Calculated properties

α-trizinc divanadate by r2SCAN meta-GGA => mean linear thermal expansion at 300 K in the full quasi-harmonic approximation by r2SCAN 11.2 10⁻⁶/K, share of the positive part of the expansion at 300 K that modes with a negative Grüneisen parameter cancel, by r2SCAN 0.0 %, mismatch between 17 × 10⁻⁶/K and the mean linear thermal expansion at 300 K by r2SCAN 6.5 10⁻⁶/K; vs experiment: linear thermal expansion coefficient 18.1 10⁻⁶/K (298 to 873 K, mean coefficient)
B2 Ba1 Hf1 O6 (space group R-3, rhombohedral) by r2SCAN, fully quasi-harmonic => mean linear thermal expansion at 300 K in the full quasi-harmonic approximation by r2SCAN 4.6 10⁻⁶/K
Hf2 Ir3 N1 Zr3 (space group P6_3/mcm, hexagonal) by r2SCAN meta-GGA => mean linear thermal expansion at 300 K in the full quasi-harmonic approximation by r2SCAN 10.1 10⁻⁶/K, share of the other modes' expansion at 300 K that stiffening modes cancel, by r2SCAN 0.0 %
B4 Co1 Mo1 (space group P-6m2, hexagonal) by r2SCAN meta-GGA => mean linear thermal expansion at 300 K in the full quasi-harmonic approximation by r2SCAN 5.2 10⁻⁶/K, share of the positive part of the expansion at 300 K that modes with a negative Grüneisen parameter cancel, by r2SCAN 0.0 %